1. Li2In2SiS6 [Cc]: HSE06 calculated largest gap near EF 3.297 eV, calculated HOMO-LUMO gap 3.297 eV [experiment: band gap = 3.61 eV (powder)]
2. SnSb2Te4 [R-3m], substitutional cobalt impurity at the antimony site (Co_{Sb}), substitution level 1/8: HSE06 calculated largest gap near EF 0.542 eV, calculated HOMO-LUMO gap 0.542 eV
3. GeHfO3 [R3m], substitutional zirconium impurity at the hafnium site (Zr_{Hf}), substitution level 1/9: B3LYP calculated largest gap near EF 5.242 eV, calculated HOMO-LUMO gap 5.242 eV
4. Y2HfO5 [C2/c], Nb substituting for Hf, 1 in 4: HSE06 calculated largest gap near EF 3.368 eV, calculated HOMO-LUMO gap 2.114 eV, net spin magnetisation per cell 1 μB, largest single-site spin moment (m_max) 0.540 μB